Computed values

zinc-blende aluminum phosphide in F-43m, +1.6% (110) biaxial strain
functional: PBEsol
hole mass (harmonic mean over directions): 0.340 m_e
energy relative to the unstrained cell: 5.671 meV/atom
mean in-plane stress, positive in tension: 2.750 GPa

baddeleyite-type titanium dioxide
functional: PBEsol
mean distance from the Ti site to its 7 nearest neighbours: 2.014 Å

Pt<sub>7</sub>PdGeSi<sub>7</sub> in Pm
functional: PBEsol
volume: 15 Å³/atom

Mg<sub>3</sub>CdCo<sub>2</sub>Te<sub>6</sub> in Pm
functional: SevenNet-l3i5 (machine-learned potential)
remark: without LO-TO splitting
top optical phonon: 262 cm-1

ordered MgTe<sub>0.25</sub>Se<sub>0.75</sub> in P-43m
functional: PBEsol
static permittivity: 7

HfZr<sub>2</sub>TiO<sub>8</sub> in Cmm2, biaxially strained by -4.5% in the (001) plane, cell otherwise fixed
functional: r2SCAN
hole mass (harmonic mean over directions): 1.863 m_e
energy relative to the unstrained cell: 83.30 meV/atom
mean in-plane stress, positive in tension: -26.55 GPa

CsBa2AsBr2 in P-6m2, +1.5% biaxial strain in the (0001) plane
functional: PET-OMAD-S+D3(BJ) (machine-learned potential)
energy relative to the unstrained cell: 2.814 meV/atom
mean in-plane stress, positive in tension: 0.773 GPa

LuTaO4 in P2/c, +0.75% uniaxial strain along [100]
functional: MACE-MPA-0 (machine-learned potential)
remark: doubtful: this method may have relaxed the cell to another structure than the given one
volume: 13 Å³/atom
experiment: unstrained LuTaO4 (P2/c): volume 11.92 Å³/atom (diffraction)